Calculated properties

Calculations on ZrAuGe2 (P4/mmm) with optB88-vdW yield a volume of 18.7 Å³/atom.
With DFT (PBEsol), we obtain for CsVS$_3$ (C222$_1$, No. 20) (remark: without LO-TO splitting) a top optical phonon of 477 cm-1.
With r2SCAN meta-GGA, we obtain for Li3AgSr4As4 (I-42m) a volume of 23.7 Å³/atom.
As measured, unstrained ZrS3 (P21/m) has a highest zone-centre phonon of 530 cm⁻¹ (Raman). With HSE06+D3(BJ), we obtain for ZrS$_3$ (P2$_1$/m, No. 11) (+3% uniaxial strain along [010]) (remark: without LO-TO splitting) a top optical phonon of 556 cm-1.
With r2SCAN meta-GGA, we obtain for Ca$_2$Co$_4$B$_4$ON (Cmmm, No. 65) (+2.4% uniaxial strain along [100]) a density of states within about 0.4 eV of the Fermi level of 0.515 states/eV per atom, an energy relative to the unstrained cell of 5.563 meV/atom and a uniaxial stress, positive in tension of 6.972 GPa.
With PET-MAD-S 1.6 (machine-learned potential), we obtain for NaLiTe (F-43m) a longitudinal speed of sound in a polycrystal of 3.455 km/s, a transverse speed of sound in a polycrystal of 1.847 km/s and an elastic Debye temperature of 203.1 K.
With DFT (PBEsol), we obtain for CdPO$_2$Cl (P2$_1$/m, No. 11) a computed smallest direct gap of 2.177 eV.
With r2SCAN meta-GGA, we obtain for RbAgAu$_2$Se$_2$ (C2/m, No. 12) (on the lattice of CsAgAu2Se2) (remark: without LO-TO splitting) a top optical phonon of 242 cm-1.
With HSE06 hybrid DFT, we obtain for ZnMoN$_2$ (P6$_3$/mmc, No. 194) (-0.5% biaxial strain in the (0001) plane) a computed band gap of 0.97 eV.
With DFT (PBEsol), we obtain for LaBiO$_2$S (P3m1, No. 156) a volume of 18.7 Å³/atom.
With r2SCAN meta-GGA, we obtain for RbKAuAs (P2$_1$/m, No. 11) (-1.5% biaxial strain in the (010) plane) a lowest optical phonon at the zone centre (negative if imaginary) of 40.70 cm⁻¹.
Calculations on Ca$_6$Se$_3$TeS$_2$ (C2/m, No. 12) with HSE06 hybrid DFT yield a density of 3.530 g/cm³, a mean distance to the nearest neighbour of 2.892 Å, a lattice constant a of 13.24 Å, a lattice constant b of 5.967 Å, a lattice constant c of 8.392 Å and a β of the conventional cell of 108.4 °.
Calculations on Ca$_2$AuCu (Amm2, No. 38) with DFT-LDA yield a density of states within about 0.2 eV of the Fermi level of 0.534 states/eV per atom and a mean Fermi velocity of 5.097 10⁵ m/s.
With r2SCAN meta-GGA, we obtain for Sc$_6$SiGeC$_2$ (Fm$\bar{3}$m, No. 225) (+0.8% biaxial strain in the (001) plane) a volume of 17.6 Å³/atom.
With HSE06 hybrid DFT, we obtain for MgMnSe$_2$ (Cm, No. 8) (remark: not the ground state) a computed band gap of 2.39 eV.
Calculations on Cd2HgZnSTe3 (Amm2) with r2SCANh+SOC yield a computed smallest direct gap of 0.498 eV.